{"formula": "ruthenium palladium nickel germanide (RuPd2NiGe2)", "sg": "P4/nmm, #129", "xc": "PBEsol", "volume [Å³ per atom]": 14}
{"formula": "ordered W0.5Mo0.5S2", "sg": "P-6m2, #187", "case": "neutral native sulfur interstitial (S_i), -3% biaxial strain in the (0001) plane, 24-atom supercell", "xc": "PBE+D3(BJ)", "computed widest gap near the Fermi level [eV]": 0.674, "computed gap between filled and empty levels [eV]": 0.674, "experimental value": "undoped W0.5Mo0.5S2 (alloy, P63/mmc): band gap 1.4 eV (photoluminescence at ambient conditions)"}
{"formula": "aluminum gallium arsenide (Al2GaAs3)", "sg": "Imm2, #44", "case": "(010) surface plane, t_film = 12.2 Å", "xc": "r2SCAN", "surface energy [J/m²]": 0.9}
{"formula": "ordered MgCl1.5Br0.5", "sg": "P-6m2, #187", "case": "(11-20) surface plane, t_film = 4.3 Å", "xc": "HSE03", "ionization energy [eV]": 7.8}
{"formula": "SnSiO4", "sg": "Pmn21", "case": "(100) surface, 5.9 Å film", "xc": "PBE0@PBE", "electron affinity [eV]": 5.4}
{"formula": "ordered Mg0.5Zn0.5Sc2S4", "sg": "F-43m, #216", "xc": "MACE-MPA-0 (machine-learned potential)", "bulk modulus [GPa]": 71}
{"formula": "Ta3NbSi4C8", "sg": "I-4m2", "case": "neutral Si-on-Ta antisite (site 2 of 2), 32-atom cell", "xc": "PBEsol", "density of states within about 0.4 eV of the Fermi level [states/eV per atom]": 0.475}
{"formula": "SnHfSiO6", "sg": "P2, #3", "xc": "PBEsol", "remark": "doubtful: the cell and its end members may not have kept one structure", "energy of mixing from SnSi2O6 and SnHf2O6 in the C222 structure [meV/atom]": -2.829}
{"formula": "Ba2Fe4P3Br3", "sg": "Amm2, #38", "xc": "r2SCAN", "density of states within about 0.4 eV of the Fermi level [states/eV per atom]": 0.406, "spin polarisation near the Fermi level [%]": -36.41, "largest spin moment on one atom [μB]": 2.890}
{"formula": "ordered Cd0.5Hg0.5Te", "sg": "Pmc21, #26", "case": "(110) surface plane, t_film = 11.9 Å", "xc": "HSE06", "ionization energy [eV]": 5.5}
{"formula": "ordered Mg0.5Zn0.5S", "sg": "R3m, #160", "xc": "r2SCAN", "hole mass (harmonic mean over directions) [m_e]": 0.509}
{"formula": "GaAl4As5", "sg": "Imm2", "case": "(100) surface, 8.0 Å film", "xc": "PBEsol", "electron affinity [eV]": 4.2}
{"formula": "hcp yttrium", "case": "(10-10) surface plane, t_film = 6.2 Å", "xc": "CHGNet 0.3.0 (machine-learned potential)", "remark": "doubtful", "surface energy [J/m²]": 0.6}
{"formula": "zirconium molybdenum nitride (ZrMoN2)", "sg": "P-6m2, #187", "case": "neutral molybdenum vacancy defect (v_Mo), 32 atoms per supercell", "xc": "PBEsol", "density of states within about 0.4 eV of the Fermi level [states/eV per atom]": 0.425}
{"formula": "ordered Zr0.75Ti0.25O2", "sg": "I-42m, #121", "xc": "PBE+U", "computed widest gap near the Fermi level [eV]": 3.656, "computed gap between filled and empty levels [eV]": 3.656}
{"formula": "magnesium bismuth titanium oxide (MgBi2TiO6)", "sg": "R3, #146", "xc": "revPBE", "computed widest gap near the Fermi level [eV]": 2.690, "computed gap between filled and empty levels [eV]": 2.690}
{"formula": "Na6S5O", "sg": "P31m", "xc": "PBE+D3(BJ)", "computed band gap [eV]": 1.0}
{"formula": "Ge9Sn2Si", "sg": "Cm, #8", "xc": "PET-OMAD-S (machine-learned potential)", "volume [Å³ per atom]": 24}
{"formula": "ScGe2SbSe5", "sg": "P3m1, #156", "xc": "HSEsol", "computed band gap [eV]": 0.8}
{"formula": "ordered W0.5Mo0.5O2", "sg": "Cm, #8", "case": "two-dimensional (2D) nanosheet, 2 monolayers", "xc": "HSE06@PBE", "ionization energy [eV]": 6.7}
{"formula": "TiVFe2 intermetallic", "sg": "P4/mmm, #123", "xc": "PBE", "density of states within about 0.2 eV of the Fermi level [states/eV per atom]": 0.868, "mean Fermi velocity [10⁵ m/s]": 2.762, "spin polarisation near the Fermi level [%]": 61.85, "largest spin moment on one atom [μB]": 0.788}
{"formula": "ordered PtPdSe2Te0.5S1.5", "case": "two-dimensional (2D) nanosheet", "xc": "PBEsol", "remark": "doubtful", "ionization energy [eV]": 5.5}
{"formula": "Nb2Mo2SSe7", "sg": "P3m1", "xc": "PBE+D3(BJ)", "lattice constant a [Å]": 3.335, "lattice constant c [Å]": 25.05}
{"formula": "yttrium titanium silicide (YTiSi)", "sg": "P4/nmm, #129", "case": "substitutional aluminum on the silicon site (Al_Si), Al doping level: 12.5%", "xc": "PBEsol", "lattice constant a [Å]": 4.003, "lattice constant c [Å]": 7.545, "mean distance from the doped site to its 9 nearest neighbours [Å]": 2.896, "change in volume per atom [%]": 1.081}
{"formula": "MoSSe", "sg": "P-6m2, #187", "xc": "PBE+D3(BJ)", "lattice constant a [Å]": 3.209, "lattice constant c [Å]": 12.38}
{"formula": "ordered Hg0.5Zn0.5Se", "sg": "P3m1, #156", "case": "(11-20) surface plane, t_film = 8.3 Å", "xc": "HSE06", "electron affinity [eV]": 4.1}
{"formula": "palladium selenide (Pd4Se)", "sg": "P-421c, #114", "case": "(001) surface plane, t_film = 11.3 Å", "xc": "MACE-MPA-0 (machine-learned potential)", "surface energy [J/m²]": 1.0}
{"formula": "indium scandium zinc oxide (InScZnO4)", "sg": "R3m, #160", "case": "neutral zinc vacancy defect (v_Zn), 28 atoms per supercell", "xc": "PBEsol", "largest spin moment on one atom [μB]": 0.304}
{"formula": "Ni2CuAl intermetallic", "sg": "Pmm2, #25", "case": "(110) surface plane, t_film = 8.3 Å", "xc": "r2SCAN", "density of states within about 0.2 eV of the Fermi level [states/eV per atom]": 0.602}
{"formula": "yttrium scandium nitride (YSc2N3)", "sg": "P4/mmm, #123", "xc": "MACE-MPA-0 (machine-learned potential)", "elastic constant C44 [GPa]": 156.5, "Poisson's ratio (Hill average)": 0.188}
{"formula": "BaSrHf2O6", "sg": "Fm-3m", "xc": "PBE", "formation energy [eV per atom]": -3.3}
{"formula": "delafossite PdCoO2", "case": "(11-20) surface plane, t_film = 4.3 Å", "xc": "PET-MAD-S 1.6 (machine-learned potential)", "surface energy [J/m²]": 2.0}